{"compound": "MgSnPAs(010)", "space_group": "Cc", "system": "12.7 Å thick layer", "method": "optPBE-vdW", "conduction band minimum below the vacuum level [eV]": 4.44}
{"compound": "Ge₁₁Si", "space_group": "P1", "system": "neutral antisite Si on the Ge sublattice (SiGe) (site 2 of 6), 36-atom simulation cell", "method": "r²SCAN", "mean radial displacement of the defect's first coordination shell (positive outward) [Å]": -0.040, "maximum host-atom displacement Δr_max [Å]": 0.040}
{"compound": "alpha-BaCu₂S₂", "method": "GGA-PBEsol", "atomic volume [Å³/atom]": 18.4, "expt.": "volume = 19.67 Å³/atom (diffraction)"}
{"compound": "WFePd₆", "space_group": "P4/mmm", "system": "Mn at the Fe position (MnFe), 1-in-4 replacement", "method": "MACE-MPA-0 (machine-learned potential)", "substitutional energy [eV]": -0.86}
{"compound": "Cd₃S₂Te(112̄0)", "space_group": "P3m1", "system": "8.5 Å thick layer", "method": "r2SCAN+rVV10", "surface energy γ [J m-2]": 0.41}
{"compound": "thortveitite-type lutetium disilicate", "system": "Mo at the Si position (MoSi), 1-in-6 replacement", "method": "HSE", "calculated max. energy gap near EF [eV]": 3.187, "calculated electronic gap between occupied and empty levels [eV]": 3.187, "total magnetization of the cell [μB]": 2, "largest on-site spin moment [μB]": 1.100, "expt.": "undoped Lu2Si2O7 (C2/m): optical gap = 7.15 eV (10 K, exciton peak in synchrotron VUV luminescence excitation)"}
{"compound": "TlIn₄I₅", "space_group": "R3̄m", "system": "neutral missing In atom (VIn) (site 1 of 2), 30-atom simulation cell", "method": "vdW-DF2", "calculated max. energy gap near EF [eV]": 1.669, "calculated electronic gap between occupied and empty levels [eV]": 0.000}
{"compound": "Hf3VSe6Te2", "space_group": "Pm", "system": "sheet, 1 layer", "method": "r2SCAN+D3(BJ)", "formation energy [eV/atom]": -1.11}
{"compound": "MgTb", "space_group": "Pm-3m", "method": "r²SCAN", "formation energy [eV/atom]": -0.02}
{"compound": "Cs₄RhO₄", "space_group": "C2/m", "method": "r2SCAN+rVV10", "largest on-site spin moment [μB]": 1.460}
{"compound": "CsRbCaH4", "space_group": "Cmcm", "method": "GGA-PBEsol", "atomic volume [Å³/atom]": 21.5}
{"compound": "BiTeO₄", "space_group": "P1", "system": "Se at the Te position (SeTe) (3-fold site), 1-in-8 replacement", "method": "r²SCAN", "substitutional energy [eV]": 1.14}
{"compound": "Ir7Zn", "space_group": "Fm-3m", "method": "rev-vdW-DF2", "remark": "doubtful", "N(E) within ~0.4 eV of EF [states/eV per atom]": 0.818}
{"compound": "CdZn₂STe₂(100)", "space_group": "I4̄m2", "system": "6.3 Å thick layer", "method": "HISS", "calculated VBM–CBM gap [eV]": 2.29}
{"compound": "BaMoF₆(112̄0)", "space_group": "R3̄m", "system": "3.7 Å thick layer", "method": "HSE", "calculated VBM–CBM gap [eV]": 2.44}
{"compound": "TaNbPd", "space_group": "P4/nmm", "method": "GGA-PBEsol", "atomic volume [Å³/atom]": 16.6}
{"compound": "Pd₈Si₂S", "space_group": "P1̄", "system": "neutral missing Pd atom (VPd) (13-fold site), 33 atoms per supercell, pure elements as reference", "method": "vdW-DF2", "remark": "doubtful: it includes the strain energy of another functional's geometry", "defect formation energy [eV]": -0.49}
{"compound": "Hg₃Zn₄Te₇", "space_group": "Cm", "system": "Al at the Zn position (AlZn) (site 1 of 4), 1-in-12 replacement", "method": "r²SCAN", "remark": "doubtful", "substitutional energy [eV]": 0.88}
{"compound": "BaHfS3", "space_group": "Cmmm", "system": "Nb substituting for Hf, 1 in 6", "method": "PBEsol+DMFT", "maximum long-time d-shell magnetic moment in the paramagnetic phase [μB]": 0.709, "largest unscreened (instantaneous) d-shell local moment [μB]": 1.702}
{"compound": "Fe₄AlSi₃", "space_group": "P4/mmm", "system": "Zn at the Al position (ZnAl), 1-in-4 replacement", "method": "r²SCAN", "N(E) within ~0.4 eV of EF [states/eV per atom]": 0.502}
{"compound": "RbNaZnS2", "space_group": "C2/c", "system": "neutral Rb vacancy, 30-atom cell, from the pure elements", "method": "r²SCAN", "defect formation energy [eV]": 3.37}
{"compound": "Mg₇CuPb₄", "space_group": "Imm2", "system": "intermediate pair configuration", "method": "vdW-DF3-opt2", "N(E) within ~0.4 eV of EF [states/eV per atom]": 0.233}
{"compound": "HfNb2Al2", "space_group": "P4/mbm", "system": "Hg substituting for Al, 1 in 12", "method": "GGA-PBEsol", "substitutional energy [eV]": 1.47}
{"compound": "Cd6ZnS4Se3", "space_group": "R3m", "system": "neutral Cd vacancy (site 4 of 6), 42-atom cell", "method": "r²SCAN", "remark": "doubtful: the moment doesn't fit the electron count, so bands are partly filled on this k-mesh", "total magnetization of the cell [μB]": 1.249, "largest on-site spin moment [μB]": 0.211}
{"compound": "YFe₄Ge₂(100)", "space_group": "P4₂/mnm", "system": "3.6 Å thick layer", "method": "PBEsol+DMFT", "maximum long-time d-shell magnetic moment in the paramagnetic phase [μB]": 2.234, "largest unscreened (instantaneous) d-shell local moment [μB]": 2.583}
{"compound": "La₃Pd", "space_group": "Pnma", "method": "SevenNet-l3i5 (machine-learned potential)", "B0 [GPa]": 33}
{"compound": "cubic CaSiO3 perovskite", "space_group": "Pm-3m", "method": "DFT-LDA", "calculated VBM–CBM gap [eV]": 4.32}
{"compound": "RuIr(001)", "space_group": "Pmma", "system": "14.1 Å thick layer", "method": "HSE", "work function φ [eV]": 5.34}
{"compound": "dipotassium ditungstate(010)", "space_group": "P2₁/c", "system": "13.7 Å thick layer", "method": "HSE", "ionisation energy [eV]": 6.42}
{"compound": "ZrTiNbN3", "space_group": "C2/c", "system": "(010) surface, 9.3 Å film", "method": "GGA-PBEsol", "work function φ [eV]": 3.10}
{"compound": "La₂AgCu₄Ge₃", "space_group": "P4̄m2", "system": "Ga at the Ge position (GaGe) (4-fold site), 1-in-12 replacement", "method": "DFT-LDA", "N(E) within ~0.4 eV of EF [states/eV per atom]": 0.425}
{"compound": "NiGe₄(101)", "space_group": "P4/nbm", "system": "7.6 Å thick layer", "method": "GGA-PBEsol", "average distance from each atom to its closest neighbor [Å]": 2.376, "geometric slab thickness excluding atomic radii [Å]": 6.089, "closest atom–atom distance [Å]": 2.320}